Computed values

formula	symmetry	theory	mean atomic volume [A^3/atom]	observed
Mo2WTe6	Cm, no. 8	HSE06+D3	23.1	-
cubic ZrCs2I6	-	r2SCAN+rVV10	43.4	-
MgLi2Ge3	I41/amd, no. 141	r2SCAN	16.9	-
MgLi2Si	Fm-3m, no. 225	r2SCAN	15.2	-
CsCu2S2	I4/mmm	r2SCAN	21.6	-
ZnKSb	P4/nmm, no. 129	HSE06	29.2	ZnKSb (P63/mmc): volume 31.24 Å³/atom (diffraction)
Al2FeCs	P4/nmm, no. 129	PBEsol	28.1	-
Ca2NaSiN3	C2/m, no. 12	r2SCAN	13.3	-
NaHF2	I4/mcm, no. 140	r2SCAN	9.5	NaHF2 (R-3m): volume 11.98 Å³/atom (diffraction)
P-AuBr	-	HSE06+D3	26.9	volume 28.02 Å³/atom (diffraction)
Fe7SnN2	I-42m	r2SCAN	11.6	-
ScNb2Al	F-43m	r2SCAN+rVV10	18.3	-